Computed values

compound, symmetry, case, functional, remark, result, lab value
Cd4 La1 Sr1, F4̄3m, -, DFT (PBEsol), -, V/N 26 Å³ per atom, -
CaCH₂Se₃Cl, C2/m, -, SevenNet-0 (machine-learned potential), without LO-TO splitting, highest phonon wavenumber at q = 0 (without LO–TO splitting) 2091 cm-1, -
Fe3 Mo3 Si6 Zr1, Cmm2, under 10 GPa, SevenNet-0 (machine-learned potential), not the ground state, V/N 13 Å³ per atom, -
CdIn, R-3m, -, RPBE, doubtful: it includes the strain energy of another functional's geometry, energy relative to the Cmmm phase -3.34 meV per atom, -
Ca1 O6 Sc2 Zr1, P4/mmm, -, PBE0, -, calculated minimum direct band gap 3.499 eV, -
Ni4GeSi3, Pm, -2.4% biaxial strain in the (001) plane, DFT (PBEsol), -, DOS within ~0.2 eV of E_F 0.303 states/eV per atom; ΔE vs. the undeformed cell 13.31 meV per atom; average in-plane stress (tensile positive) -7.237 GPa, -
LiI, Fm-3m, at 2 GPa, r2SCAN meta-GGA, -, V/N 25 Å³ per atom, LiI (Fm-3m) at ambient pressure: volume 27.00 Å³/atom (diffraction)
alpha-berlinite (AlPO₄), -, under +2.4% shear between [11̄00] and [112̄0], HSE06@PBE, -, calculated electronic band gap 7.5 eV, unstrained AlPO4 (phase not stated): optical gap 8.1 eV